compound; space group; system; lab value; method; remark; result
γ-TeO2(100) slab; #19; 4.3 Å thick layer; -; r2SCAN+D4; -; electron affinity 2.2 eV
LaKGeSe4; #4; neutral V_Se (site 2 of 4), 28-atom supercell, referenced to the pure elements; -; mBEEF; doubtful: it includes the strain energy of another functional's geometry; formation energy 1.5 eV
Pb4SSe2Te(11-20) slab; #160; 6.5 Å thick layer; -; GGA-PBEsol; -; surface energy 0.5 J/m2
PtLi2O3; #12; Mg_Li (site 1 of 3), site fraction 1/12; undoped PtLi2O3 (C2/m): band gap = 2.3 eV (UV-visible reflectance); HSE; -; "computed widest gap near the Fermi level 3.139 eV; computed gap between filled and empty levels 0.000 eV"
α-Ga2O3(11-20) slab; -; 5.0 Å thick layer; -; HISS; doubtful: it includes the strain energy of another functional's geometry; surface energy 1.6 J/m2
Ca2Pt6Si3; P31m; neutral Si-on-Pt antisite (10-fold site), 33-atom cell; -; OFR2; -; density of states within about 0.4 eV of the Fermi level 0.423 states/eV per atom
Co4Ni5; I4/mmm; (001) surface, 3.5 Å film; -; HISS; doubtful: it includes the strain energy of another functional's geometry; surface energy 1.2 J/m2
Sn6Ru4Ca(001) slab; #121; 4.9 Å thick layer; -; DFT-LDA; doubtful: it includes the strain energy of another functional's geometry; surface energy 1.6 J/m2